DFT results

crystal; space group; system; method; remark; result; experiment
MgTlO₆Br; P3̄1m; -; SCAN; doubtful: it includes the strain energy of another functional's geometry; relative energy vs. P312 ordering 366.0 meV per atom; -
Bi₃SbS₃; P2₁/m; biaxial ε_∥ = -2%, (100) plane; hybrid DFT (HSE06); -; theoretical band gap E_g 0.90 eV; -
La₂Zn₅Ga₃; P4̄m2; -; DFT (r2SCAN); -; "lattice parameter a 4.301 Å; c 10.54 Å; density 6.929 g/cc; average nearest-neighbor distance ⟨d_NN⟩ 2.674 Å"; -
CsGaSe₂; C2/c; -; SOGGA; without LO-TO splitting; ω_max(Γ) 285 cm-1; -
CuO; P3m1; -; DFT (r2SCAN); -; mean atomic volume 11.2 Å³ per atom; CuO (C2/c): volume 10.13 Å³/atom (diffraction)
Rb₂LiGaF₆; Fm3̄m; lattice parameters set to K₂LiGaF₆ values; DD-r2SCANH; -; theoretical direct gap E_g,dir 12.64 eV; -
HfS₂; P4₂/nmc; -; HISS; -; "theoretical direct gap E_g,dir 1.925 eV; hole eff. mass (directional harmonic avg.) 0.439 m₀"; -
C₆N₁₂O₁₆; P2₁/c; under an applied pressure of 1 GPa; HSE06+D3; -; theoretical band gap E_g 4.13 eV; -
NaSn₂As₂; R3̄m; -; DFT (r2SCAN); -; "lattice parameter a 4.027 Å; c 27.65 Å; density 5.263 g/cc; average nearest-neighbor distance ⟨d_NN⟩ 2.769 Å"; a = 4.004, c = 27.594 Å (trigonal layered, SnAs bilayers, hexagonal setting, powder XRD)
Zr6PtSn; Pm-3; -; r2SCAN+rVV10; -; electronic density of states near the Fermi level (within about 0.2 eV) 0.946 states/eV per atom; -
MgCd₄Te₅; R3m; -; hybrid DFT (HSE06); -; theoretical direct gap E_g,dir 1.730 eV; -
GdCuO₂; P6₃/mmc; -; PBEsol+SOC; -; magnetic moment 1.74 μB per atom; -
LaSc₃Co₄Ge₂Si₂; I4mm; -; r2SCAN+SOC; -; electronic density of states near the Fermi level (within about 0.4 eV) 0.661 states/eV per atom; -
MgTl₂HfTe₄; P4/nbm; -; DFT (r2SCAN); -; mean atomic volume 34.1 Å³ per atom; -
InGa2BP4; P1; -; GFN1-xTB (tight binding); doubtful: this method may have relaxed the cell to another structure than the given one; relative energy vs. Amm2 ordering -31.95 meV per atom; -
In₄NP₂As; P3m1; -; PBEsol+D3; doubtful: it includes the strain energy of another functional's geometry; formation energy from the elements -0.03 eV atom⁻¹; -